First-principles data

In experiments on BAs (F-43m), the volume is 13.63 Å³/atom (diffraction).
Task: estimate the PBEsol result for w-BAs.
Answer: mean atomic volume 14 Å³/atom

Task: estimate the PET-OMAD-S (machine-learned potential) result for AlInBAs₃ (Pmn2₁).
Answer: mean atomic volume 21 Å³/atom

Q: What does MACE-MPA-0 (machine-learned potential) give for BaSrCu3O5 (Amm2) (-3% biaxial strain in the (001) plane)?
A: The mean atomic volume is 15 Å³/atom.

Task: estimate the PBEsol result for Tl₂KRbBrCl₃ (Pm).
Answer: mean atomic volume 33 Å³/atom

Q: What does HSE06 give for stannite HgCu₂SiTe₄ (I4̄2m)?
A: The mean atomic volume is 28 Å³/atom.

In the lab, Ca2AsI (R-3m) shows a volume of 31.10 Å³/atom (diffraction).
Q: What does PBEsol give for Ca₂AsI (R3m)?
A: The mean atomic volume is 30 Å³/atom.

Q: What does r2SCAN give for CaBa₃P₄As₄ (Cm) (remark: doubtful: it relaxed to a cell whose proportions differ from the given one's by over 8%)?
A: The mean atomic volume is 26 Å³/atom.

Task: estimate the PET-OMat-S (machine-learned potential) result for Zn₄MgSSe₄ (R3m) (under an applied pressure of 3 GPa).
Answer: mean atomic volume 22 Å³/atom